Computed values

Q: What does DFT-HSE06 give for Ga4AlN5 (P-4m2)?
A: The calculated smallest direct gap is 3.33 eV and the calculated E$_{g}$ (with SOC) is 3.32 eV.
When Al0.2Ga0.8N (alloy, P63mc) is measured, the optical gap is 3.88 eV (film, n-type, on sapphire, from transmission cut-off near 320 nm, nominal composition, optical transmission) and the optical gap is 3.88 eV (film, 298 K, n-type, on sapphire, transmission cut-off near 320 nm, optical transmission).

Task: estimate the DFT-r2SCAN result for rock-salt lanthanum monotelluride.
Answer: V/N 34 Å³/atom
Experimentally, it has a volume of 32.91 Å³/atom (diffraction).

Q: What does DFT-HSE06 give for CaMn2P2 (P-3m1)?
A: The calculated electronic band gap is 1.5 eV.

Q: What does DFT-r2SCAN give for RbKHfO2(O2) (C2/c)?
A: The V/N is 17 Å³/atom.

Q: What does r2SCAN+rVV10, against HSE06's band edges give for a H interstitial in monoclinic TeSe$_{2}$ (C2)?
A: The donor ionisation energy (E$_{C}$ − E$_{D}$) is 0.58 eV, the acceptor transition level relative to the valence band maximum is 0.74 eV, the deepest defect transition level, from the nearer of the VBM and CBM is 0.58 eV and the formation energy of H_i⁺ at the VBM relative to H$_{2}$ gas is 0.96 eV.

Q: What does DFT-r2SCAN give for the (1 0 1) surface plane of tetragonal iron platinum (I4$_{1}$/amd)?
A: The work function is 4.1 eV.

Task: estimate the r2SCAN+rVV10 result for alpha-Ti$_{2}$Be$_{17}$.
Answer: density ρ 2.49 g/cc, cohesion energy 4.21 eV/atom and DOS at the Fermi level 0.189 per eV per atom
In the lab, it shows a density of 2.46 g/cm³ (rhombohedral, X-ray density).

Q: What does DFT-r2SCAN give for cubic Ba$_{4}$IrPb$_{12}$ (Im$\bar{3}$m)?
A: The V/N is 32 Å³/atom.

Q: What does DFT-r2SCAN give for the (11$\bar{2}$0) surface plane of rhombohedral YBiO$_{3}$ (R3c) (remark: perhaps lowered by a distortion)?
A: The surface energy γ is 0.9 J/m2.

Q: What does DFT-r2SCAN give for tetragonal BaMg$_{2}$GaAlN$_{4}$ (I$\bar{4}$)?
A: The V/N is 13 Å³/atom.

Q: What does r2SCAN+rVV10 give for triclinic Cs$_{2}$Sc$_{4}$S$_{5}$ (P$\bar{1}$) (no spin)?
A: The V/N is 32 Å³/atom.

Q: What does DFT-HSE06 give for rhombohedral TlGa$_{3}$(BO$_{3}$)$_{4}$ (R$\bar{3}$)?
A: The calculated electronic band gap is 4.1 eV.

Task: estimate the DFT-r2SCAN result for the (0 1 1) surface plane of monoclinic LiCuGa$_{2}$O$_{4}$ (Pc) (remark: may be polar).
Answer: surface energy γ 1.1 J/m2

Task: estimate the DFT-r2SCAN result for tetragonal Nb$_{3}$Al$_{2}$C$_{2}$ (I4/mmm).
Answer: K$_{0}$ 190 GPa

Q: What does r2SCAN+rVV10 give for Ta2BSe2 (R-3m)?
A: The E$_{form}$ is -0.9 eV/atom.

Q: What does DD-RSH-CAM, as a correction to r2SCAN+rVV10 give for the (1 0 1) surface plane of tetragonal HgCdGeS$_{4}$ (I$\bar{4}$)?
A: The IP (DD-RSH-CAM) is 7.40 eV and the E$_{vac}$ − E$_{CBM}$ (DD-RSH-CAM) is 4.17 eV.

Q: What does DFT-r2SCAN give for rhombohedral RbBaZrNbO$_{6}$ (R$\bar{3}$m)?
A: The V/N is 14 Å³/atom.

Task: estimate the DFT-r2SCAN result for orthorhombic NbAl$_{2}$ (Cmmm).
Answer: density ρ 5.05 g/cc, formation energy with respect to competing phases 55 meV per atom, cohesion energy 4.94 eV/atom and DOS at the Fermi level 0.42 per eV per atom

Task: estimate the DFT-r2SCAN result for orthorhombic BaAu$_{2}$GeS$_{4}$ (I222).
Answer: magnetic moment 0.0 μB per atom

Task: estimate the DFT-r2SCAN result for the (0 1 1) surface plane of orthorhombic La$_{2}$Os (Pnma).
Answer: surface energy γ 0.8 J/m2

Q: What does DFT-HSE06 give for cubic lithium aluminum nitride (Ia$\bar{3}$)?
A: The calculated smallest direct gap is 4.15 eV.
Experimentally, it has a band gap of 4.4 eV (cubic).

Q: What does DFT-r2SCAN give for B2 ScIr (Pm$\bar{3}$m)?
A: The calculated electronic band gap is 0.0 eV.

Q: What does r2SCAN+rVV10 give for orthorhombic LiF$_{2}$ (Pnnm)?
A: The shear elastic modulus is 31 GPa and the Young's modulus (Y) is 79 GPa.

Task: estimate the the study of adsorption in HSE06+D4 (starting from r2SCAN+rVV10's structures) result for the (1 1 $\bar{1}$) surface plane of monoclinic Ba$_{3}$GaSe$_{5}$ (C2/m) (slab: large).
Answer: E$_{ads}$(H) from HSE06+D4 0.23 eV

Q: What does DFT-HSE06 give for monoclinic lithium bicarbonate (P2$_{1}$/c)?
A: The calculated smallest direct gap is 7.84 eV.

Task: estimate the DFT-r2SCAN result for SrCu11Cd6AlGe5Te24 (P1).
Answer: E$_{form}$ -0.3 eV/atom

Q: What does r2SCAN+U give for Co3V8O24 (P-1)?
A: The magnetic moment is 0.0 μB per atom.

Q: What does r2SCAN+rVV10 give for orthorhombic SrPb$_{2}$S$_{3}$ (Immm)?
A: The shear elastic modulus is 32 GPa and the Young's modulus (Y) is 80 GPa.

Task: estimate the r2SCAN+U result for hexagonal CsRbV$_{2}$F$_{6}$ (P6$_{3}$/mmc).
Answer: magnetic moment 0.0 μB per atom

Q: What does HSE06+D3 give for orthorhombic SrSnO$_{2}$ (Pmmn)?
A: The magnetic moment is 0.0 μB per atom.

Task: estimate the DFT-r2SCAN result for the (2 1 0) surface plane of orthorhombic IrGe$_{2}$ (Cmce).
Answer: surface energy γ 1.2 J/m2

Q: What does DFT-r2SCAN give for cubic ZrFeSb (F$\bar{4}$3m)?
A: The maximum on-site magnetic moment is 1.67 μB, the J$_{s}$ is 0.20 T, the Fermi-level spin polarization magnitude is 99 % and the energy gain of the FM state over the most stable alternative spin configuration is 13 meV per magnetic atom.